{"compound": "ordered In0.5Ga0.5Y2Sb3", "space_group": "Cm, #8", "method": "r2SCAN meta-GGA", "remark": "without LO-TO splitting", "maximum zone-center phonon frequency (no LO-TO splitting) [cm⁻¹]": 191}
{"compound": "HfAuCuIn", "space_group": "F-43m, #216", "method": "DFT (PBEsol)", "elastic modulus C44 [GPa]": 65.23, "orientationally averaged unscreened plasma frequency [eV]": 5.326, "directionally averaged resistivity–mean free path product [10⁻¹⁶ Ω m²]": 13.61, "polycrystalline Poisson's ratio ν (Hill average)": 0.385, "aggregate compressional wave velocity VP [km s⁻¹]": 3.795, "shear sound speed (polycrystalline) [km s⁻¹]": 1.643}
{"compound": "Cs3KRb2Au3Br3", "space_group": "Cm", "method": "DFT (PBEsol)", "ε(0)": 6}
{"compound": "ordered In0.75Ga0.25Se", "space_group": "R3m, #160", "system": "-1.5% biaxial strain in the (0001) plane", "method": "evGW0@r2SCAN", "theoretical lowest direct bandgap [eV]": 1.668}
{"compound": "MgAs2O6", "space_group": "P-31m, #162", "method": "r2SCAN meta-GGA", "remark": "without LO-TO splitting", "maximum zone-center phonon frequency (no LO-TO splitting) [cm⁻¹]": 753}
{"compound": "SrPtCuZn", "space_group": "R3m", "method": "BLYP", "mean density of states in a window of roughly ±0.2 eV centred on EF [states/eV per atom]": 0.380, "mean carrier speed at the Fermi energy [10⁵ m/s]": 6.302}
{"compound": "Na2GeClBr3", "space_group": "Immm, #71", "method": "MACE-MPA-0 (machine-learned potential)", "volume [Å^3/atom]": 32}
{"compound": "CuAu-type In0.5Ga0.5As", "system": "+1% uniaxial strain along [001]", "experiment": "In0.5Ga0.5As (alloy): band gap 0.8 eV (polycrystal, 100 K, direct, n = 5e16 to 2.5e18 cm-3, photoconductivity)", "method": "HSE06 hybrid DFT", "theoretical VBM–CBM gap [eV]": 0.6}
{"compound": "ordered Cs0.5Rb0.5AgTe", "space_group": "P-3m1, #164", "system": "on the lattice of CsKAg2Te2", "method": "DD-r2SCANH", "theoretical lowest direct bandgap [eV]": 1.473}
{"compound": "purple plague (AuAl2)", "system": "+1.2% biaxial strain in the (001) plane", "experiment": "unstrained AuAl2 (Fm-3m): volume 18.00 Å³/atom (diffraction)", "method": "HSE06 hybrid DFT", "volume [Å^3/atom]": 18}
{"compound": "hexagonal Mn3Ge", "space_group": "P63/mmc, #194", "system": "-0.75% uniaxial strain along [0001]", "experiment": "unstrained Mn3Ge (D0_22, I4/mmm): saturation moment per atom 0.23 μB (298 K, composition Mn3.4Ge)", "method": "OFR2", "total magnetic moment per atom [μ_B/atom]": 2.4}
{"compound": "gold(I) bromide", "space_group": "I41/amd, #141", "method": "DFT-LDA", "theoretical VBM–CBM gap [eV]": 1.9}